Simulation summary

According to r2SCAN, Mg6MnS8 in Fm-3m has an E_form of -1.5 eV per atom.
According to HSE06+D3, AuZnAgSiTe₄ in I4̄, No. 82 has an E_form of -0.2 eV per atom.
At the HSE06+D3 level, BSF in Pnnm, No. 58 shows an E_form of -1.6 eV per atom.
According to r2SCAN, Pd₃Ca₇O₁₂ in C2, No. 5 has an E_form of -2.3 eV per atom.
According to r2SCAN, ReMo₅LaSe₂S₆ in P1, No. 1 has an E_form of -1.1 eV per atom.
At the r2SCAN level, LiPtSb in P63/mmc shows an E_form of -0.6 eV per atom.
At the LDA level, Ga₃CuSr in I4mm, No. 107 shows an E_form of -0.4 eV per atom.
According to HSE06, MgCd2ZnSb4 in P21 has an E_form of -0.2 eV per atom.
According to r2SCAN+rVV10, Cu11CoIn4S16 in P-4 has an E_form of -0.5 eV per atom.
At the r2SCAN level, Mg2ZnF6 in Pnnm shows an E_form of -3.4 eV per atom.
According to r2SCAN, TbGeH₂ in Cmcm, No. 63 has an E_form of -0.5 eV per atom.
According to r2SCAN+rVV10, Mn₃Tb₄GeO₁₄ in R3̄m, No. 166 has an E_form of -3.0 eV per atom.
As measured, IrSc (Pm-3m) has a formation enthalpy of -180 kJ/mol, or -0.93 eV per atom (give or take 0.031, by direct synthesis calorimetry). According to PBEsol, CsCl-type IrSc has an E_form of -1.0 eV per atom.
According to r2SCAN+rVV10, ZrSe₂S in P2₁/m, No. 11 has an E_form of -1.3 eV per atom.
At the r2SCAN level, wurtzite-derived orthorhombic zinc tin nitride in Pna2₁, No. 33 shows an E_form of -0.1 eV per atom.
At the r2SCAN level, Hf₂CeO₆ in P3̄1m, No. 162 shows an E_form of -3.6 eV per atom.